Calculated properties

In experiments on Nb3Sb (Pm-3n), the volume is 18.19 Å³/atom (diffraction). cubic Nb3Sb (Pm-3n) was studied in DFT (PBEsol), where its volume equals 18.0 Å³ per atom.

Within GFN1-xTB (tight binding), monoclinic Mo3TeS2Se3 (Cm) (remark: doubtful: it relaxed to a cell whose proportions differ from the given one's by over 8%) is found to have a hole mass (harmonic mean over directions) of 1.118 m_e, a shear modulus (Hill average) of 37.55 GPa, a Young's modulus (Hill average) of 92.67 GPa, a highest zone-centre vibration of the computed cell of 356.9 cm⁻¹ and a Poisson's ratio (Hill average) of 0.234.

Within r²SCAN+rVV10, Mg2HgZnTe4 (I-42m) (remark: doubtful: it includes the strain energy of another functional's geometry) is found to have an energy of formation of -0.67 eV per atom.

CdI2-type silicon disulfide (+0.5% strain applied along the [11-20] axis) was studied in r²SCAN+D3(BJ), where its energy relative to the unstrained cell equals 0.268 meV/atom and its uniaxial stress, positive in tension equals 1.017 GPa.

cubic Mg7Ga (Fm-3m) was studied in SOGGA, where its density of states within about 0.2 eV of the Fermi level equals 0.428 states/eV per atom, its shear modulus (Hill average) equals 21.53 GPa, its Young's modulus (Hill average) equals 54.94 GPa, its elastic constant C11 equals 57.65 GPa, its elastic constant C12 equals 32.39 GPa and its elastic constant C44 equals 30.79 GPa.

Within PET-OMat-S+D3(BJ) (machine-learned potential), triclinic NaGaP2Se3S3 (P1) is found to have a bulk modulus of 26 GPa.

Measurements on AgAlSe2 (I-42d) find a volume of 23.83 Å³/atom (diffraction). trigonal silver aluminum selenide (P3m1) was studied in CHGNet 0.3.0 (machine-learned potential), where its volume equals 22.1 Å³ per atom.

RuCoAl (Cmcm) was studied in MACE-MPA-0 (machine-learned potential), where its energy of formation equals -0.21 eV per atom.

Within DFT (PBEsol), tetragonal K2AlTlTe4 (I-42m) (remark: doubtful) is found to have a static permittivity of 13.6.

Within optB88-vdW, rhombohedral ordered Sn0.875Si0.125 (R3m) is found to have a density of states within about 0.2 eV of the Fermi level of 0.083 states/eV per atom.

Within GAM, tetragonal Li2LaInO4 (I-42m) is found to have an energy of formation of -1.99 eV per atom.

As measured, unstrained Si3N4 (P31c) has an optical gap of 5.6 eV (powder, diffuse reflectance edge). α-Si3N4 (P31c) (+1.5% biaxial strain in the (11-20) plane) was studied in HSE06 hybrid DFT, where its computed smallest direct gap equals 6.234 eV.

rhombohedral ordered Mg0.5Hg0.5S (R-3m) (under 2 GPa) was studied in vdW-DF-C09, where its computed smallest direct gap equals 1.483 eV.

Within r²SCAN+D4+SOC, monoclinic ordered Zn0.5Cd0.5S0.25Te0.75 (C2) is found to have a mean electron mass of 0.11 electron masses.

Within DFT (PBEsol), WN (Pm-3m) (-1% biaxial strain in the (001) plane) is found to have a density of states within about 0.2 eV of the Fermi level of 0.284 states/eV per atom, a Drude plasma energy (mean over directions) of 5.708 eV, a Drude plasma energy (in the basal plane) of 5.701 eV, a Drude plasma energy (along c) of 5.723 eV, a resistivity times mean free path, ρλ (mean over directions) of 10.73 10⁻¹⁶ Ω m² and a resistivity times mean free path, ρλ (in the basal plane) of 10.73 10⁻¹⁶ Ω m².

2H-SiC (P63mc) (+2.4% uniaxial strain along [1-100], other dimensions held) was studied in rSCAN, where its energy relative to the unstrained cell equals 9.490 meV/atom and its uniaxial stress, positive in tension equals 12.29 GPa.

tetragonal Sc2RuIn (P4/mmm) was studied in r2SCAN meta-GGA, where its energy of formation equals -0.68 eV per atom.

Within N12, Si7Ge5P16 (P1) is found to have an energy of mixing from Si3P4 and Ge3P4 in the P31c structure of 1.099 meV/atom.

In the lab, BaO (Fm-3m) at ambient pressure shows a highest zone-centre phonon of 146 cm⁻¹ (infrared TO mode). Within DFT (PBEsol), B1 barium oxide (under 2 GPa) (remark: without LO-TO splitting) is found to have a top optical phonon of 94 cm⁻¹.

Within PET-OMat-S (machine-learned potential), Sc2InYN4 (Cmmm) is found to have a lowest optical phonon at the zone centre (negative if imaginary) of 112.7 cm⁻¹.

cubic Pt6Ag2B (Fm-3m) was studied in DFT (PBEsol), where its energy of formation equals -0.10 eV per atom.

Within WC, orthorhombic Sn2Ge4SiC (Fmm2) is found to have an energy of formation of 0.31 eV per atom.

Within DFT (PBEsol), Al2S3 (Imm2) is found to have a bulk modulus of 33 GPa.

Pb4CoCuAg2N2 (I4/mmm) was studied in DFT (PBEsol) (remark: without LO-TO splitting), where its top optical phonon equals 942 cm⁻¹.

Within DFT-LDA, CaYNi2 (P4/mmm) (on the lattice of CaYPt2) is found to have a density of states within about 0.2 eV of the Fermi level of 0.616 states/eV per atom and a mean Fermi velocity of 4.286 10⁵ m/s.

monoclinic KBr2 (C2/m) was studied in PBE0-1/3 (remark: without LO-TO splitting), where its top optical phonon equals 200 cm⁻¹.

Within r2SCAN meta-GGA, SiPb (Iba2) is found to have a computed band gap of 0.00 eV.

tetragonal TiV3 (P4/mmm) (using the TiNb3 cell parameters) was studied in DFT (PBEsol), where its density of states within about 0.2 eV of the Fermi level equals 2.278 states/eV per atom, its mean Fermi velocity equals 2.426 10⁵ m/s, its spin polarisation near the Fermi level equals -3.11 % and its largest spin moment on one atom equals 0.653 μB.

KIF2 (P63/mmc) (+3% biaxial strain in the (10-10) plane) was studied in PET-MAD-S 1.6 (machine-learned potential), where its energy relative to the unstrained cell equals 4.641 meV/atom and its mean in-plane stress, positive in tension equals 0.896 GPa.

orthorhombic GaAl2N3 (Cmc2_1) was studied in r2SCAN meta-GGA, where its density equals 4.274 g/cm³, its mean distance to the nearest neighbour equals 1.896 Å, its lattice constant a equals 9.393 Å, its lattice constant b equals 5.420 Å, its lattice constant c equals 5.058 Å and its mean distance from the Ga site to its 4 nearest neighbours equals 1.957 Å.

orthorhombic TaTi3C2Si2 (Pmm2) was studied in optB86b-vdW (remark: doubtful: it includes the strain energy of another functional's geometry), where its energy of formation equals -0.32 eV per atom.

monoclinic BiGaO3 (Cm) (under 3 GPa) was studied in r2SCAN meta-GGA, where its computed smallest direct gap equals 3.360 eV.